Calculated properties

We ran GGA-PBEsol on rhombohedral Cd1 S1 Sn1 Te1 [R3m] and found that its E_f is -0.32 eV/atom.

We ran r2SCAN+D3(BJ) on tetragonal Bi1 Se3 [P4/mmm] (lattice parameters set to AuSe3 values) (remark: doubtful) and found that its mean Fermi speed is 11.84 10⁵ m/s.

When cubic Al1 Lu1 Pd1 Zn1 [F-43m] is calculated with GGA-PBE, the C44 is 29.45 GPa, the polycrystalline Poisson's ratio ν (Hill average) is 0.393, the longitudinal sound velocity vl (polycrystalline) is 3.837 km s⁻¹, the shear sound speed (polycrystalline) is 1.611 km s⁻¹ and the ΘD (elastic) is 208.9 K.

When cubic As1 Li1 Rh2 [Fm-3m] (3 GPa) is calculated with GGA-PBEsol (remark: without LO-TO splitting), the highest Γ-point phonon frequency is 451 cm-1.

We ran PET-OMAD-S (machine-learned potential) on trigonal Cd1 Mg1 S1 Te1 [P3m1] (+1% (0001) biaxial strain) and found that its lowest q = 0 optical phonon frequency ν_opt (minus sign if imaginary) is 39.67 cm-1.

We ran GW (G₀W₀@PBE) on layered LiCoO2 [R-3m] and found that its calculated bandgap is 1.87 eV.

When a free-standing 2D crystal of ordered SnSe0.5Te0.5 (under an in-plane biaxial strain of +1%) is calculated with r2SCAN meta-GGA (remark: doubtful: the k-points may have missed a band edge, or a crossing of bands), the electron effective mass m* is 0.12 m_0.

We ran WC on cubic Ge1 S1 [F-43m] (remark: doubtful: it includes the strain energy of another functional's geometry) and found that its energy relative to the rock-salt phase is 359.6 meV atom⁻¹.

We ran GGA-PBE on rhombohedral Hf2 O10 V2 Zr1 [R3m] and found that its maximum local spin moment is 1.109 μB.

When tetragonal Ge1 Li2 Pb1 S4 [I-4] ((001)-plane biaxial strain: -3%, cell clamped out of plane) is calculated with HSE06 hybrid DFT, the calculated bandgap is 1.94 eV. Experiment gives unstrained Ge1 Li2 Pb1 S4 (I-42m) an optical gap of 2.41 eV (reported as an indirect gap, at an unstated temperature).

We ran RPBE on monoclinic Mn2 Pb3 Rh2 Sb1 [Pm] and found that its density of electronic states g(E) within roughly 0.4 eV on either side of the Fermi level is 0.562 states/eV per atom and its maximum local spin moment is 3.577 μB.

When cubic O6 Re1 Sr2 W1 [Fm-3m] is calculated with CHGNet 0.3.0 (machine-learned potential), the cell volume per atom is 13.6 A^3/atom.

We ran GGA-PBEsol on LiNiO2 [P4/mmm] (on the lattice of LiTiO2) and found that its shear sound speed (polycrystalline) is 3.932 km s⁻¹ and its ΘD (elastic) is 636.4 K.

When monoclinic F2 Mn2 O4 S1 [C2/c] is calculated with PBE+U, the E_f is -2.29 eV/atom.

When BaSrTi2O6 [Pmm2] is calculated with GGA-PBE, the cell volume per atom is 12.8 A^3/atom.

When rhombohedral N4 Si2 Zr1 [R3m] is calculated with GFN1-xTB (tight binding) (remark: doubtful: it relaxed to a cell whose proportions differ from the given one's by over 8%), the calculated direct gap Eg,dir is 1.220 eV.

We ran GGA-PBEsol on anti-Ruddlesden-Popper Ca4Sb2O [I4/mmm] and found that its lowest q = 0 optical phonon frequency ν_opt (minus sign if imaginary) is 75.35 cm-1.

We ran GGA-PBE on trigonal As1 Ga6 N5 [P31m] ((0001)-plane biaxial strain: +1.6%, cell clamped out of plane) and found that its calculated bandgap is 0.68 eV.

When wurtzite-derived ZnSiN2 is calculated with PBEsol+D3, the harmonic mean of the directional hole effective masses is 1.191 m_0.

We ran PBE+D3(BJ) on trigonal ordered MoSe1.5Te0.5 [P3m1] (remark: without LO-TO splitting) and found that its highest Γ-point phonon frequency is 343 cm-1.

When Ga3AlAs4 [Pc] is calculated with optB86b-vdW (remark: doubtful: it includes the strain energy of another functional's geometry), the energy relative to the Pmm2 ordering is -0.007 meV atom⁻¹.

We ran GGA-PBE on W and found that its bulk modulus K is 305 GPa. As measured, it has a bulk modulus of 323.2 GPa (bcc).

We ran PET-OMAD-S (machine-learned potential) on cubic Hg3 K2 Te4 [P-43m] (1 GPa) and found that its cell volume per atom is 37.3 A^3/atom.

We ran revTPSS on tetragonal ordered MgS0.8Se0.2 [I4/mmm] (remark: doubtful: it includes the strain energy of another functional's geometry) and found that its E_f is -1.50 eV/atom.